First-principles data

We ran DFT-PBEsol on Na4SiO4 (space group P-1) and found that its mean atomic volume is 12.9 Å^3/atom. In the lab, Na4SiO4 (P-1) shows a volume of 12.71 Å³/atom (diffraction).

When WTeS (space group C2/m) is calculated with PET-OMat-S+D3(BJ) (machine-learned potential), the mean atomic volume is 21.3 Å^3/atom.

We ran MACE-MPA-0 (machine-learned potential) on platinum indium arsenide (Pt2InAs) (space group Pmn2_1) and found that its mean atomic volume is 18.5 Å^3/atom.

When barium lead titanium oxide (BaPbTi2O6) (space group I4mm) is calculated with SevenNet-0+D3(BJ) (machine-learned potential), the mean atomic volume is 13.0 Å^3/atom.

We ran DFT-PBE on intermetallic AlNi (space group R-3m) and found that its mean atomic volume is 12.1 Å^3/atom. Experimentally, AlNi (Pm-3m) has a volume of 11.96 Å³/atom (diffraction).

We ran MACE-MPA-0 (machine-learned potential) on Y3C2I (space group P-3m1) and found that its mean atomic volume is 21.5 Å^3/atom.

We ran DFT-PBEsol on scheelite LuVO4 and found that its mean atomic volume is 11.2 Å^3/atom. In the lab, LuVO4 (I41/amd) shows a volume of 12.80 Å³/atom (298 K, diffraction).

When zirconium tin selenide (ZrSnSe4) (space group P2/m) is calculated with DFT (LDA), the mean atomic volume is 24.9 Å^3/atom.

We ran DFT-PBEsol on titanium niobium carbide (TiNbC2) (space group P4/mmm) and found that its mean atomic volume is 10.5 Å^3/atom.

We ran MACE-MPA-0+D3(BJ) (machine-learned potential) on Bi4AsTe4Cl (space group C2/m) and found that its mean atomic volume is 31.7 Å^3/atom.

We ran DFT-PBE on indium scandium aluminum nitride (InSc3Al2N6) (space group Cm) and found that its mean atomic volume is 13.3 Å^3/atom.

When Li3Zn2SbO6 (space group C2/m) is calculated with DFT (LDA), the mean atomic volume is 9.2 Å^3/atom.

When beta-FeB (space group Pnma) is calculated with DFT-PBE, the mean atomic volume is 7.9 Å^3/atom. In the lab, FeB (Pnma) shows a volume of 8.23 Å³/atom (300 K, diffraction).

When Ca2TeSe (space group P4/mmm) is calculated with DFT (LDA), the mean atomic volume is 27.3 Å^3/atom.

We ran DFT-PBEsol on iridium platinum silicide (IrPtSi2) (space group Pmc2_1) and found that its mean atomic volume is 14.5 Å^3/atom.

When TiGeO4 (space group I4_1md) is calculated with rigid-ion Morse (force field), the mean atomic volume is 9.9 Å^3/atom.